Simulation summary

MoRh4 (I4/mmm) was studied in DFT (PBEsol), where its volume equals 14 Å3/atom.
intermetallic W2Co3PtNi2 (Pmm2, No. 25) (uniaxial strain ∥ [001]: +1.5%, transverse dimensions constant) was studied in DFT (r2SCAN), where its average distance from each atom to its closest neighbor equals 2.510 Å, its shortest bond length from Co to its first coordination sphere equals 2.476 Å and its maximum distance from Co to its first-shell neighbors equals 2.836 Å.
Within r²SCAN+D3(BJ), SiCl3 (R-3, No. 148) (under +1.5% shear between [1-100] and [11-20]) is found to have an E_strain of 0.142 meV per atom and a shearing stress (τ) of 0.102 GPa.
Within DFT (PBEsol), intermetallic Fe7Ni3 (C2/m, No. 12) (uniaxial strain ∥ [001]: +2%, transverse dimensions constant) is found to have a magnetic moment per atom of 1.8 μB per atom. As measured, unstrained Fe0.7Ni0.3 (alloy, fcc, Fm-3m) has a saturation moment per atom of 1.16 μB (powder, 5 K, 5 μm single-crystal particles, magnetization curve extrapolation).
C10H12As2O4 (P-1) was studied in MGGAC (remark: doubtful), where its hole effective mass (harmonic mean over directions) equals 5.380 m_e.
InGaSSe (R3m, No. 160) (+1.6% (0001) biaxial strain) was studied in r²SCAN+D3(BJ), where its volume equals 26 Å3/atom.
AlB2-type molybdenum diboride (+3% (11-20) biaxial strain) was studied in WC, where its D(E) averaged from about 0.2 eV below to about 0.2 eV above E_F equals 0.526 states/eV per atom, its mean Fermi velocity ⟨v_F⟩ equals 6.071 10⁵ m/s, its E_strain equals 29.27 meV per atom and its mean in-plane stress σ_∥ (positive = tensile) equals 17.26 GPa.
Within DFT (LDA), 2H-silver aluminum oxide (+1.2% (11-20) biaxial strain) is found to have a volume of 11 Å3/atom. When unstrained AgAlO2 (P63/mmc) is measured, the volume is 11.09 Å³/atom (diffraction).